Calculated properties

zinc blende GaP by hybrid DFT (HSE06) → calculated energy band gap 2.26 eV [measured: band gap = 2.34 eV (zinc blende, 10 K)]
BaPd₄Sn₁₂ (Im3̄) by DFT (r2SCAN) → calculated energy band gap 0.00 eV
antipovite (Cu₅O₂(PO₄)₂) by hybrid DFT (HSE06) → calculated energy band gap 3.40 eV
Sc₂GaTiO₆ (Pna2₁) by r2SCAN+U → calculated energy band gap 1.51 eV
Mo2O3 (Pbcn) by r2SCANh → calculated energy band gap 1.65 eV
Cs₆Te₂S (P3̄1m) by hybrid DFT (HSE06) → calculated energy band gap 2.15 eV
YScO2(O2) (P-1) by DFT (r2SCAN) → calculated energy band gap 3.63 eV
AgAu4Zn2Al (P4/mmm) by hybrid DFT (HSE06) → calculated energy band gap 0.00 eV